First-principles data

crystal & symmetry & case & observed & functional & remark & result \\
\hline
lautite (CuAsS) & Pnma & - & volume = 19.35 Å³/atom (298 K, diffraction) & r2SCAN & - & volume 19 Å³/atom \\
ordered Ge$_{0.75}$Si$_{0.25}$ & No. 156 & (11-20) facet, hydrogen-terminated film, 9.9 Å thick & - & PBE & doubtful: it includes the strain energy of another functional's geometry & surface energy relative to the bulk and H2 molecules 0.299 J/m² \\
AgCuGa$_2$O$_4$ & No. 187 & (11-20) facet, thickness t = 6.0 Å & - & PBEsol & - & electron affinity 4.4 eV \\
tetragonal diiron arsenide & - & (100) facet, thickness t = 7.3 Å & - & r2SCAN+rVV10 & - & density of states within about 0.2 eV of the Fermi level 0.716 states/eV per atom; spin polarisation near the Fermi level -27.44 %; largest spin moment on one atom 2.958 μB \\